First-principles data

crystal	space group	case	theory	remark	result	expt.
ZnTe	P6$_4$22	+1.2% biaxial strain in the (11-20) plane	DFT (LDA)	-	mean atomic volume 25 Å³ per atom	unstrained ZnTe (F-43m): volume 28.22 Å³/atom (diffraction)
RbVOCl4	C2	-	SOGGA	-	mean atomic volume 25 Å³ per atom	-
ordered ZrS$_{0.5}$Se$_{0.5}$Te	P3m1	-0.8% uniaxial strain along [11-20]	r2SCAN+D3(BJ)	-	lattice parameter a 3.764 angstrom; c lattice constant 13.38 angstrom; crystallographic density D$_x$ 5.580 g/cc; mean nearest-neighbour distance 2.768 angstrom; minimum first-shell coordination distance d$_{min}$ of S 2.611 angstrom; distance from sulfur to the furthest atom in its first coordination sphere 2.614 angstrom	-
ordered CdS$_{0.5}$Se$_{0.5}$	R3m	-3% biaxial strain in the (0001) plane	optB86b-vdW	-	theoretical VBM–CBM gap 0.5 eV	-
BSe	Fmm2	-	r2SCAN+D3(BJ)	-	lattice parameter a 3.236 angstrom; c lattice constant 5.595 angstrom; crystallographic density D$_x$ 4.543 g/cc; mean nearest-neighbour distance 1.897 angstrom	-
LiCd$_2$InSe$_4$	I$\bar{4}$2m	-	PET-MAD-S 1.6+D3(BJ) (machine-learned potential)	-	ΔH$_f$ -0.9 eV per atom	-
Ca$_3$VO$_4$	P2/c	-	DFT-r2SCAN	-	theoretical VBM–CBM gap 1.9 eV	-
W$_2$Si	P$\bar{3}$m1	-	HISS+SOC	-	mean atomic volume 15 Å³ per atom	-
Ti2HfMo2	R-3m	-	DFT-PBEsol	-	ρ$_{0λ}$ within the basal plane 11.59 10⁻¹⁶ Ω m²; c-axis resistivity scaling figure of merit (ρ$_{0λ}$) 7.075 10⁻¹⁶ Ω m²; Poisson's ratio (Hill) 0.333; v$_L$ (polycrystal) 5.080 km s⁻¹; transverse wave speed c$_T$ in a polycrystalline solid 2.542 km s⁻¹; Debye temperature from elastic constants 332.0 K	-
Cs$_2$MnF$_5$	P4/mmm	-	DFT-HSE06	-	ΔH$_f$ -2.9 eV per atom	-
Ga$_7$N$_2$P$_4$As	R3m	-	MACE-MPA-0 (machine-learned potential)	-	elastic constant C$_{44}$ 36.24 GPa; Poisson's ratio (Hill) 0.300; empirically estimated Vickers hardness 5.719 GPa; v$_L$ (polycrystal) 5.398 km s⁻¹; transverse wave speed c$_T$ in a polycrystalline solid 2.883 km s⁻¹; Debye temperature from elastic constants 361.8 K	-
Ti$_3$MoIr$_2$	Cmmm	-	MACE-MPA-0 (machine-learned potential)	-	G$_{Hill}$ 81.84 GPa; Young's modulus (Voigt–Reuss–Hill average) 215.8 GPa; Poisson's ratio (Hill) 0.318; v$_L$ (polycrystal) 5.183 km s⁻¹; transverse wave speed c$_T$ in a polycrystalline solid 2.676 km s⁻¹; Debye temperature from elastic constants 360.8 K	-
scheelite-type ScVO4	I41/a	-0.75% biaxial strain in the (001) plane	PBEsol+U	-	mean atomic volume 10 Å³ per atom	unstrained ScVO4 (I41/amd): volume 11.79 Å³/atom (296 K, diffraction)
TiMo$_2$Ru$_3$	P4/mmm	-	PET-OMAD-S (machine-learned potential)	-	lowest optical-branch frequency at the BZ center (negative for an imaginary mode) 93.68 1/cm	-
ordered Na$_{0.75}$Li$_{0.25}$Cl$_{0.75}$Br$_{0.25}$	P4/mmm	-	DFT-r2SCAN	-	theoretical VBM–CBM gap 5.8 eV	-
BaZnGa2Al	I-4m2	+2% uniaxial strain along [001]	DFT-PBEsol	without LO-TO splitting	maximum zone-center phonon frequency (no LO-TO splitting) 249 1/cm	-
La$_2$PSe	P4/mmm	-	DFT-PBEsol	-	electronic DOS in a window of about ±0.2 eV centered on the Fermi energy 0.384 states/eV per atom; avg. Fermi velocity v$_F$ 6.627 10⁵ m/s; G$_{Hill}$ 44.06 GPa; Young's modulus (Voigt–Reuss–Hill average) 111.7 GPa; elastic constant C$_{11}$ 134.6 GPa; elastic constant C$_{12}$ 80.91 GPa	-
AuAlSSe	I212121	-	DFT-HSE06	-	conduction-band effective mass 0.17 mₑ	-
LaIn$_2$AuO$_6$	P$\bar{1}$	-	MACE-MPA-0 (machine-learned potential)	-	ΔH$_f$ -1.8 eV per atom	-
SrAl$_2$GaGe	Imm2	-	optB86b-vdW	-	theoretical VBM–CBM gap 0.0 eV	-
MgTaIr$_2$	Pmmm	-	HSE03+SOC	-	mean atomic volume 16 Å³ per atom	-
TlNa2CuO2	I4mm	-	PET-MAD-S 1.6+D3(BJ) (machine-learned potential)	without LO-TO splitting	maximum zone-center phonon frequency (no LO-TO splitting) 640 1/cm	-
Na$_4$H$_3$F	I4/mmm	-	DFT-PBEsol	-	ΔH$_f$ -0.8 eV per atom	-
TlPO$_4$	I$\bar{4}$	-	SG4	-	compression modulus 17 GPa	-